DFT results

LuAlB2O6 in R-3, +2.4% biaxial strain in the (0001) plane | MACE-MPA-0 (machine-learned potential) | mean atomic volume 9.8 Å3/atom
CuRhF6 in P-31c | GGA-PBEsol | mean atomic volume 11.4 Å3/atom
Hf3ZrC2 in C2/m | GGA-PBEsol | mean atomic volume 16.2 Å3/atom
Zr₂TiSe₆ in P3̄1m | rev-vdW-DF2 | mean atomic volume 23.9 Å3/atom
Cu₂InBTe₄ in I4̄ | SevenNet-0 (machine-learned potential) | mean atomic volume 26.4 Å3/atom
Cu₂SnTe₃ in Cmc2₁, -2% biaxial strain in the (001) plane | r²SCAN | mean atomic volume 27.9 Å3/atom
75R-SiC | PET-OMAD-S (machine-learned potential) | mean atomic volume 10.4 Å3/atom [experimental value: volume 10.34 Å³/atom (diffraction)]
ZrSnS₂Se₂ in P3m1 | PET-MAD-S 1.6+D3(BJ) (machine-learned potential) | mean atomic volume 24.3 Å3/atom
alpha-Sn in Fd-3m | GGA-PBEsol | mean atomic volume 35.0 Å3/atom [experimental value: volume 34.19 Å³/atom (diffraction)]
CoNiPd₂ in P6̄m2 | r²SCAN+rVV10 | mean atomic volume 12.9 Å3/atom
RhPt₅ in P4/mmm, +1.5% biaxial strain in the (001) plane | GGA-PBEsol | mean atomic volume 14.9 Å3/atom
Ba5Ga5Sn in P-6m2, +1.2% biaxial strain in the (0001) plane | r²SCAN+D3(BJ) | mean atomic volume 31.0 Å3/atom
C₃H₉ISn in P2₁/m, at 1.5 GPa | PET-OMAD-S+D3(BJ) (machine-learned potential) | mean atomic volume 10.8 Å3/atom
Fe₃Ni in P2/m, -1% uniaxial strain along [100] | GGA-PBEsol | mean atomic volume 10.9 Å3/atom
RbCuMnTe₂ in I4̄m2, -2.4% uniaxial strain along [001] | HSE | mean atomic volume 29.6 Å3/atom
ZnTl₃AsSe₄ in P1, -1% biaxial strain in the (001) plane | CHGNet 0.3.0 (machine-learned potential) (remark: doubtful: it relaxed to a cell whose proportions differ from the given one's by over 8%) | mean atomic volume 29.5 Å3/atom